Compound; Space group; System; Theory; Remark; Result; experiment
rocksalt CaSe; Fm-3m; geometry optimized at the r²SCAN+rVV10 level; AFQMC; in a supercell of 8 atoms, carried to the infinite crystal by the RPA; cell volume per atom 26 Å³ per atom; -
chalcopyrite-type SnZnP2; -; -; DFT (PBEsol); -; "isotropic modulus of rigidity 40.7 GPa; Young's modulus of a randomly oriented polycrystal 103 GPa; Poisson coefficient ν in the isotropic approximation 0.265; C11 108 GPa; C12 55.1 GPa; C13 55.0 GPa"; -
manganese boride Mn3B4; Immm; -; rVV10; -; magnetic moment 0.3 μ_B/atom; -
TmPt2; Fd-3m; -; HSEsol; -; cell volume per atom 18 Å³ per atom; volume 17.97 Å³/atom (diffraction)
B2 ZnCu; -; -; optB86b-vdW; -; "isotropic modulus of rigidity 32.9 GPa; Young's modulus of a randomly oriented polycrystal 90.7 GPa; Poisson coefficient ν in the isotropic approximation 0.379; C11 132 GPa; C12 122 GPa; C13 122 GPa"; "shear modulus 36.9 GPa (298 K, Hill average of single-crystal elastic constants, ultrasonic), Poisson's ratio 0.356 (298 K, adiabatic, Hill average of single-crystal elastic constants, ultrasonic), C11 140 GPa (0 K, ultrasonic pulse-echo down to 4.2 K), C12 109.6 GPa (0 K, ultrasonic pulse-echo down to 4.2 K); ZnCu (bcc): Young's modulus 98.067 GPa (polycrystal)"
rocksalt CeS; -; -; RPBE; -; "isotropic modulus of rigidity 48.8 GPa; Young's modulus of a randomly oriented polycrystal 118 GPa; Poisson coefficient ν in the isotropic approximation 0.208; C11 195 GPa; C12 3.6 GPa; C13 3.6 GPa"; -
YFe3; R-3m; -; revTPSS; -; ΔE_f 0.0 eV per atom; -
trirutile-type Ta2MgO6; -; -; revPBE; -; computed band-gap energy 2.9 eV; band gap 4.28 eV (absorption edge in optical transmission)